[DFT (PBEsol)] IrCu5 (R32, No. 155) (remark: without LO-TO splitting): maximum zone-center phonon frequency (no LO-TO splitting) = 255 1/cm
[TM] USiS (P4/nmm, No. 129), under biaxial strain of +2.4% in the (001) plane: electronic DOS in a window of about ±0.2 eV centered on the Fermi energy = 1.249 states/eV per atom, DOS spin polarization near E_F = 70.92 %, maximum local spin moment = 1.774 Bohr magnetons, E_strain = 19.67 meV per atom, mean in-plane normal stress in the tension-positive convention = 6.768 GPa
[MACE-MPA-0 (machine-learned potential)] Ni3AuCu2Sb2 (Amm2, No. 38): Hill-averaged shear modulus G_H = 20.69 GPa, VRH Young's modulus = 58.45 GPa, Voigt-Reuss-Hill Poisson ratio ν_VRH = 0.413, aggregate compressional wave velocity V_P = 3.665 km s⁻¹, polycrystalline shear wave velocity = 1.412 km s⁻¹, Debye temperature (elastic) = 193.8 K
[DFT (r2SCAN)] EuCa6 (R-3, No. 148): heat of formation = 0.01 eV/atom
[hybrid DFT (HSE06)] ZnPd2Ag (Fm-3m, No. 225), using the MgPd2Ag cell parameters: calculated electronic band gap = 0.00 eV
[PET-OMAD-S (machine-learned potential)] In6P4SbAs (C222, No. 21): K_0 = 57 GPa
[HISS] NbPtSTe3 (P3m1): calculated electronic band gap = 0.00 eV
[evGW0@PBEsol] Pb3CdSe4 (Amm2, No. 38), external pressure of 3 GPa: strong-absorption edge at α = 10 × 10⁴ cm⁻¹ = 1.767 eV, reflectivity at 589 nm = 49.11 %, 589 nm refractive index = 5.153, 193 nm refractive index = 1.166, extinction coefficient k at 193 nm = 1.988
[MACE-MPA-0 (machine-learned potential)] Cu2CdGeSeS3 (Cm, No. 8), ordered Cm structure with 50% unlike-atom pairs: mean atomic volume = 21.2 Å^3/atom
[r2SCAN-L] La4PdPt3Si4 (P1, No. 1), ordered P1 structure: electronic DOS in a window of about ±0.4 eV centered on the Fermi energy = 0.642 states/eV per atom
[HSEsol] Sr2Au2Bi (Immm): electronic DOS in a window of about ±0.2 eV centered on the Fermi energy = 0.365 states/eV per atom
[r2SCAN+D3(BJ)] HgInBr4 (P-1, No. 2), using the HgGaBr4 cell parameters: nearest-neighbor distance averaged over all atoms = 2.527 angstrom, avg. NN distance at the In site (4 neighbors) = 2.520 angstrom
[rSCAN] LiNbO3 (P4mm, No. 99): mean atomic volume = 12.8 Å^3/atom; vs measured: LiNbO3 (R3c): volume 10.55 Å³/atom (diffraction)
[DFT (r2SCAN)] ordered Cd0.75Zn0.25Se (R3m, No. 160): K_0 = 54 GPa
[DFT (r2SCAN)] VMnFeZn (F-43m, No. 216) (remark: doubtful): total magnetic moment per atom = 1.01 μB per atom
[PET-OMat-S (machine-learned potential)] Pb3Ge5Se2Te6 (Cm, No. 8), uniaxial [100] strain of -0.5%: mean atomic volume = 30.1 Å^3/atom
[DFT (r2SCAN)] NaNbWO6 (P-421m), +1% biaxial strain in the (001) plane: mean atomic volume = 12.6 Å^3/atom
[r2SCAN+D3(BJ)] Ag2TiCl6 (R-3, No. 148): calculated minimum direct band gap = 1.774 eV
[DFT (LDA)] Co3AgCu3 (Imm2, No. 44): total magnetic moment per atom = 0.63 μB per atom
[MACE-MPA-0 (machine-learned potential)] U2Co3Si (P63/mmc, No. 194), under biaxial strain of +3.6% in the (0001) plane: E_strain = 32.25 meV per atom, mean in-plane normal stress in the tension-positive convention = 9.416 GPa
[WC] SbIn3S4Te2 (Cm), +1.6% uniaxial strain along [001]: calculated electronic band gap = 1.54 eV
[DFT (r2SCAN)] Ca2NiN2 (I4/mmm): calculated electronic band gap = 0.90 eV
[hybrid DFT (HSE06)] CsCl-type PdAl: electronic DOS in a window of about ±0.2 eV centered on the Fermi energy = 0.256 states/eV per atom, Fermi-surface average of v_F = 11.98 10⁵ m/s, Hill-averaged shear modulus G_H = 58.90 GPa, VRH Young's modulus = 158.0 GPa, stiffness matrix element C11 = 211.6 GPa, stiffness matrix element C12 = 143.6 GPa
[N12] KTlI2 (R-3m, No. 166): Hill-averaged shear modulus G_H = 5.83 GPa, VRH Young's modulus = 15.08 GPa, stiffness matrix element C11 = 19.50 GPa, stiffness matrix element C12 = 6.93 GPa, stiffness matrix element C13 = 10.05 GPa
[DFT (r2SCAN)] RuCo2Ni (Cm, No. 8), external pressure of 8 GPa: total magnetic moment per atom = 1.20 μB per atom
[DFT (PBEsol)] Ta11Cr (Cmmm, No. 65), under biaxial strain of +0.8% in the (001) plane: electronic DOS in a window of about ±0.4 eV centered on the Fermi energy = 1.253 states/eV per atom, E_strain = 1.828 meV per atom, mean in-plane normal stress in the tension-positive convention = 2.019 GPa
[DFT (r2SCAN)] Hf3Zr2MnGaSb2 (Amm2, No. 38), without spin polarization: calculated electronic band gap = 0.00 eV
[DFT (PBEsol)] Cs2NiTeO6 (P-3m1, No. 164): stiffness matrix element C33 = 222.5 GPa, stiffness matrix element C44 = 6.83 GPa, Voigt-Reuss-Hill Poisson ratio ν_VRH = 0.296
[DFT (PBEsol)] Rb4RuO4 (C2/m, No. 12): maximum local spin moment = 1.242 Bohr magnetons
[DFT (r2SCAN)] Rb2MnFeC6N6 (Fm-3m), -1% uniaxial strain along [111] (remark: doubtful: the cells may be in different spin or electronic states, so their differences needn't come from the stated change): mean atomic volume = 15.6 Å^3/atom
[MACE-MPA-0 (machine-learned potential)] stannite Cu2CdSnTe4, uniaxial [100] strain of +1.5%: mean atomic volume = 31.3 Å^3/atom
[MACE-MPA-0 (machine-learned potential)] Y3Sc2InN6 (Pmm2, No. 25): heat of formation = -1.43 eV/atom